- C7H7Cl2CuN7 (P-1, #2), at p = 1.5 GPa: PBEsol+SOC magnetic moment 0.04 Bohr magnetons per atom
- CoPt2W (Cmcm, #63), at p = 4 GPa: DFT (LDA) magnetic moment 0.06 Bohr magnetons per atom
- FeIr4Cd3 (P4/mmm): hybrid DFT (HSE06) magnetic moment 0.57 Bohr magnetons per atom
- MnRh2In (P4/mmm), -2% biaxial strain in the (001) plane: LAK magnetic moment 1.16 Bohr magnetons per atom
- FeRuP2 (P21/m, #11): r2SCAN-L magnetic moment 0.09 Bohr magnetons per atom
- Pd5Co (Amm2, #38): DFT (r2SCAN) magnetic moment 0.64 Bohr magnetons per atom
- AuCeOS (Cmme, #67), shear strain of +5.4% between the [010] and [001] directions: hybrid DFT (HSE06) magnetic moment 0.25 Bohr magnetons per atom
- In4Fe (Im-3m, #229): TPSS magnetic moment 0.37 Bohr magnetons per atom
- Fe5B2Si (I4/mcm, #140), uniaxial ε_[100] = +2.4%, ε_⊥ = 0: DFT-PBEsol magnetic moment 1.03 Bohr magnetons per atom [lab value: unstrained Fe5B2Si (tetragonal Cr5B3-type, I4/mcm): saturation moment per atom = 1.169 μB (powder, 10 K, M(H) magnetisation)]
- Ni5Co (C2/m, #12), biaxial ε_∥ = +2%, (001) plane: DFT-PBEsol magnetic moment 0.80 Bohr magnetons per atom
- CoFe5MnGe (P2/m, #10), biaxial ε_∥ = +3%, (100) plane: HISS (remark: doubtful: the cells may be in different spin or electronic states, so their differences needn't come from the stated change) magnetic moment 2.54 Bohr magnetons per atom
- MnMgO2 (P21/m, #11), shear strain of +2.25% between the [100] and [010] directions: HSEsol magnetic moment 0.00 Bohr magnetons per atom
- NiZn3 (I4/mmm), on the lattice of NiAu3: rMS-RPBEl magnetic moment 0.00 Bohr magnetons per atom
- Cu5Co (Cmmm, #65), at p = 5 GPa: PBEsol+SOC magnetic moment 0.19 Bohr magnetons per atom
- MnCrF6 (R-3, #148), in the CrNiF6 lattice: DFT (r2SCAN) magnetic moment 0.12 Bohr magnetons per atom
- CdMn3Se2Te2 (R3m), on the lattice of CdZn3Se2Te2: TASK magnetic moment 1.87 Bohr magnetons per atom
- InNi6 (R-3, #148): DFT-PBEsol magnetic moment 0.32 Bohr magnetons per atom
- Sn4Co3 (C2/m, #12), FM spin arrangement: EV93 magnetic moment 0.21 Bohr magnetons per atom
- RhCo6Pt (P4/mmm), -1.5% biaxial strain in the (100) plane: DFT (r2SCAN) magnetic moment 1.62 Bohr magnetons per atom
- V2LaO6 (C2/m, #12): vdW-DF magnetic moment 0.11 Bohr magnetons per atom
- osmium tetrachloride (OsCl4) (Cmmm, #65), biaxial ε_∥ = +2%, (001) plane: r2SCAN+D3(BJ) magnetic moment 0.00 Bohr magnetons per atom
- Co8W3Mn (P-4m2, #115), in the NbW3Co8 lattice: DFT (r2SCAN) magnetic moment 1.51 Bohr magnetons per atom
- Cu2AgFe (I-4m2, #119): DFT (r2SCAN) magnetic moment 0.81 Bohr magnetons per atom
- PdCrO4 (Cmmm), spins 120° spiral: DFT (LDA) magnetic moment 0.00 Bohr magnetons per atom
- AlPt2Cr (P4/mmm, #123): DFT (LDA) magnetic moment 0.00 Bohr magnetons per atom
- Rb3RhO4 (I4/mmm), -2% uniaxial strain along [100]: DFT (r2SCAN) magnetic moment 0.25 Bohr magnetons per atom
- PtFeP2 (P21/m): DFT (r2SCAN) magnetic moment 0.12 Bohr magnetons per atom
- Ni4Pt3Mn (P4/mmm, #123), +1% equibiaxial strain in (001), other strain components zero: DFT-PBEsol (remark: not the ground state) magnetic moment 0.85 Bohr magnetons per atom
- SnAlFe14 (Cmmm, #65): WC magnetic moment 1.77 Bohr magnetons per atom
- CdMnTe2 (Cm): mBJ magnetic moment 0.00 Bohr magnetons per atom
- CrPt2 (Cmcm): DFT-PBEsol magnetic moment 0.78 Bohr magnetons per atom
- SnMn3 (P63/mmc, #194), at p = 6 GPa: DFT (r2SCAN) magnetic moment 2.65 Bohr magnetons per atom